Simulation summary

## G-phase V6Ni16Si7, neutral Va_Si (site 2 of 2), 29-atom cell
PBE results
average outward displacement of the defect's nearest neighbors: -0.089 Å
largest atomic shift in the host crystal: 0.102 Å

## germanium(IV) oxide, (001) thin film, about 11 Å thick, with Se for the outermost O
r2SCAN results
valence band maximum below the vacuum level: 6.63 eV

## (110)-oriented LaBi2 surface [Cmce, No. 64], 6.9 Å film
PBEsol results
average nearest-neighbor distance: 3.217 Å
slab thickness between the outermost nuclei: 6.187 Å
shortest interatomic distance d_min: 3.085 Å

## B2 LuAu [Pm-3m], (110) surface, 9.8 Å film
LDA (VWN) results
remark: doubtful: it includes the strain energy of another functional's geometry
E_surf: 1.28 J/m²

## ordered Ge1.5Si1.5N4 [C2, No. 5], O_N (site 1 of 4), 12.5% O
LDA results
remark: doubtful
M_tot per cell: 0.361 Bohr magnetons
max. atomic spin moment ms: 0.226 Bohr magnetons

## CrMoO6 [P4cc, No. 103]
revPBE results
remark: doubtful: it includes the strain energy of another functional's geometry
ΔEf: -1.51 eV per atom

## (100)-oriented La4BiSb surface [I4mm, No. 107], 9.4 Å film
PBE results
remark: doubtful
electronic DOS in a window of about ±0.2 eV centered on the Fermi energy: 1.401 states/eV per atom

## PbSi2Ge3 [Imm2, No. 44], As_Ge (next to 2 Pb and 2 Si), 6.67% As
r2SCAN results
electronic DOS in a window of about ±0.4 eV centered on the Fermi energy: 0.144 states/eV per atom

## (11-20)-oriented In2CuIrSn2 surface [R-3m, No. 166], 4.5 Å film
PBE results
remark: doubtful: it includes the strain energy of another functional's geometry
E_surf: 0.67 J/m²

## Ca3NSb [Pm-3m, No. 221], Sn_Sb, 1 in 7
PBE results
substitution energy E_sub: 1.48 eV

## ordered Cd0.5Zn0.5Se0.375Te0.625 [Pm, No. 6]
PET-OMat-S (machine-learned potential) results
ΔEf: -0.52 eV per atom

## ordered Cd0.2Hg0.8S [I-4m2, No. 119]
Stillinger-Weber (force field) results
elastic stiffness coefficient c44: 32.14 GPa
isotropic Poisson ratio (VRH): 0.321
longitudinal sound speed in the polycrystalline material: 3.809 km s⁻¹
transverse elastic wave velocity in the polycrystal: 1.956 km s⁻¹
θD from the mean sound velocity: 222.9 K

## GaInAsBi [R3m]
WC results
computed electronic band gap: 0.00 eV

## YInHf2O7 [C2, No. 5]
PBEsol results
orientationally averaged effective hole mass (harmonic average): 2.776 mₑ
Γ-point frequency of the computational cell's topmost phonon branch: 865.3 1/cm

## WMoSe4 [Pmma], sheet, 2 layers
rev-vdW-DF2 results
valence band maximum below the vacuum level: 5.30 eV

## cubic SrHfO3 [Pm-3m]
PBE results
V/N: 14.4 A^3/atom

## ordered As2S1.5Se1.5 [Cm, No. 8]
MACE-MPA-0+D3(BJ) (machine-learned potential) results
bulk modulus B0: 24 GPa

## tetragonal thallium indium selenide
PET-OMAD-S (machine-learned potential) results
V/N: 27.1 A^3/atom
measured: volume 27.90 Å³/atom (diffraction)

## ordered GaSe0.5S0.5, 2D sheet
HSE06 results
computed electronic band gap: 3.09 eV

## PtGe4 [P4/nbm], (001) surface, 9.7 Å film
rev-vdW-DF2 results
E_surf: 0.62 J/m²

## Mn2NiO3 [P-3m1], neutral Mn vacancy, 48-atom cell
r²SCAN+rVV10 results
M_tot per cell: 5 Bohr magnetons
max. atomic spin moment ms: 4.112 Bohr magnetons

## Cu3AgBr4 [P-43m]
PBE results
V/N: 25.3 A^3/atom

## sillimanite (Al2SiO5) [Pnma], Cr substituting for Si, 1 in 4
PBE results
substitution energy E_sub: 3.59 eV

## Mo4S3Se5 [P3m1]
PBE+D3(BJ) results
a: 3.226 Å
unit-cell parameter c: 24.97 Å